First-principles data

formula; symmetry; case; method; remark; magnetic moment [μ_B/atom]; measured
paramontroseite VO₂; -; -2% biaxial strain in the (001) plane; PBEsol; -; 0.33; -
VMgO₃; Cmcm; -3% uniaxial strain along [001], other dimensions held; PBEsol+U; -; 0.20; -
Zn₃MnTe₄; P4̄2m; +1.6% biaxial strain in the (110) plane, other dimensions held; revM11; -; 0.00; -
RuLiF₆; R3̄; -; M11; -; 0.38; -
Fe2Co; P-3m1; +3% biaxial strain in the (0001) plane; mBEEF; -; 2.42; -
L10 CoPt; P4/mmm; -1% uniaxial strain along [001]; PBEsol; -; 1.11; unstrained CoPt (P4/mmm): net moment = 1.2 μB/atom
CoRu₃La₂; R3̄m; -; PBEsol; -; 0.12; -
V2Zn5Fe; C222; on the lattice of V2AlZn5; HSE12s; -; 1.24; -
Heusler AlCo₂Ta; -; -2.25% biaxial strain in the (001) plane; r2SCAN+SOC; -; 0.50; unstrained AlCo2Ta (Fm-3m): saturation moment per atom = 0.375 μB
MgMnNi2C; P4/mmm; -; LDA; not the ground state; 0.23; -
CrGe; P2₁3; +0.5% biaxial strain in the (001) plane; PBEsol; -; 0.38; -
Sn₃Fe₂Mn; Cmmm; -; AM05; -; 1.03; -
GaCoMn₂; P4mm; -; PBEsol; doubtful; 0.54; GaCoMn2 (F-43m): saturation moment per atom = 0.5125 μB (polycrystal, 5 K, SQUID VSM magnetisation)
SnVSSe₃; Cm; -; r2SCAN+rVV10; -; 0.17; -
Ag₃CrS₄; P4̄3m; on the lattice of CrAg3Se4; MS2; -; 0.21; -
Pt₂CoFe; P4/mmm; -; PBEsol; -; 1.37; -
Fe₃Mn₂; C2/m; -; rev-vdW-DF2; -; 1.51; -
CuSiO3; Pmma; +3% uniaxial strain along [010]; HSE06+D3(BJ); not the ground state; 0.20; -
Al₂RuTi; Fm3̄m; -; PBEsol+SOC; -; 0.11; -
cubic perovskite FeSrO₃; -; -1.5% biaxial strain in the (110) plane; LDA+SOC; -; 0.68; unstrained FeSrO3 (Pm-3m): saturation moment per atom = 0.7 μB (in a saturating field, 4 K, pulsed-field magnetization along [111])
tetragonal copper nitroprusside (CuFeC₅N₆O); -; +2.4% biaxial strain in the (001) plane; DSH; -; 0.07; -
Mn₃HgS₂Te₂; R3m; -; HSE06; not the ground state; 1.88; -
PtFe2Pd; P4/mmm; -; WC; -; 1.65; -
CaFeBiHfO6; R3; -; RS-DDH; not the ground state; 0.50; -